Computed values

Crystal, Symmetry, System, Theory, Result, observed
monoclinic ruthenium palladium nickel silicide (RuPd2NiSi4), Pm, uniaxial strain ∥ [010]: -1%, GGA-PBEsol, DOS within ~0.2 eV of EF 0.225 states/eV per atom; total energy per atom referenced to zero strain 0.506 meV atom⁻¹; uniaxial stress (tension positive) -1.357 GPa, -
Ti3Co4Rh, R-3m, -, PET-OMat-S (machine-learned potential), GH 49.68 GPa; modulus of elasticity (Hill average) 136.5 GPa; elastic stiffness c11 283.6 GPa; elastic stiffness c12 158.8 GPa; elastic stiffness c13 115.6 GPa; elastic stiffness c33 283.2 GPa, -
tetragonal silver tetrathiophosphate, I-42m, -1% (001) biaxial strain, evGW@r2SCAN, calculated lowest direct band-gap energy E_dir 2.744 eV, "unstrained Ag3PS4 (Pmn21): band gap = 2.43 eV (powder, diffuse reflectance)"
tetragonal ordered V3W0.5Mo0.5, P4/mmm, -, OFR2, DOS within ~0.2 eV of EF 1.465 states/eV per atom, -
rhombohedral strontium hexafluorotitanate, R-3m, in the unit cell of SrCrF6, GGA-PBEsol, bulk elastic modulus 77 GPa, -
orthorhombic Co2FeGa2Ir2Zn, Fmm2, -, HSE, calculated energy gap 0.00 eV, -
orthorhombic CsPbBr3, Pnma, -, r²SCAN, volume per atom 38.5 Å³/atom, "volume = 39.66 Å³/atom (293 K, diffraction)"
triclinic C10H8Br2Cl2N2Pd, P-1, at p = 2 GPa, HSE06+D3(BJ), volume per atom 11.9 Å³/atom, "C10H8Br2Cl2N2Pd (P-1) at ambient pressure: volume = 14.00 Å³/atom (150 K, diffraction)"
Sr2RhCdN, P4/mmm, on the lattice of Sr2RhZnN, GGA-PBEsol, DOS within ~0.2 eV of EF 0.379 states/eV per atom; GH 39.11 GPa; modulus of elasticity (Hill average) 100.7 GPa; elastic stiffness c11 131.9 GPa; elastic stiffness c12 16.47 GPa; elastic stiffness c13 45.03 GPa, -
trigonal NbS2Se4Ti2, P3m1, -, v2-sregTM, DOS within ~0.2 eV of EF 0.438 states/eV per atom, -
cubic TaNi intermetallic, Pm-3m, -, MS2, calculated energy gap 0.00 eV, -
cubic strontium molybdenum sulfide (SrMoS3), Pm-3m, -, WC, DOS within ~0.2 eV of EF 0.510 states/eV per atom, -